DFT results

In experiments on KCl (Fm-3m), the volume is 30.94 Å³/atom (diffraction). r²SCAN gives B1 muriate of potash a volume of 31 Å^3/atom.